DFT results

We ran HSE06 on BAs3N in No. 1 and found that its computed band gap is 2.0 eV. When Cs2ZnSnSe4 in No. 132 is calculated with HSE06, the computed band gap is 1.8 eV. When BiGa2AsO6 in No. 146 is calculated with DD-r2SCANH with spin-orbit coupling, the computed band gap is 5.2 eV. We ran r²SCAN on Ni6SnSb in No. 59 and found that its computed band gap is 0.0 eV. We ran r²SCAN on SrCdHf2O6 in No. 137 and found that its computed band gap is 3.8 eV. In the lab, SnS2 (2H polytype, hexagonal layered, P-3m1) shows a band gap of 2.25 eV (single crystal, 300 K, FTIR optical absorption). We ran HSE06 on SnS2 in Ibam and found that its computed band gap is 3.0 eV. We ran DD-r2SCANH with spin-orbit coupling on AlZr3Ti5WO20 in No. 1 and found that its computed band gap is 2.4 eV. We ran HSE06 on Sr4Be4Ge19 in No. 217 and found that its computed band gap is 0.5 eV. When InRe7Te8Se8Cl32 in P1 is calculated with HSE06+D3, the computed band gap is 1.6 eV. When LiGaAl2O2N2 in No. 26 is calculated with HSE06, the computed band gap is 4.9 eV. When CuAl5Te4S4 in No. 1 is calculated with HSE06, the computed band gap is 2.8 eV. We ran HSE06 on BaCaZn2Ga2O7 in No. 33 and found that its computed band gap is 4.0 eV. We ran HSE06 on Mg2SeS in R-3m and found that its computed band gap is 2.9 eV. When InAl3O6 in Pna21 is calculated with r²SCAN, the computed band gap is 4.1 eV. We ran HSE06 on ordered Cs2In1.5Al0.5SiP4 in No. 23 and found that its computed band gap is 2.2 eV. We ran r²SCAN on Ti4SiB6 in No. 65 and found that its computed band gap is 0.0 eV.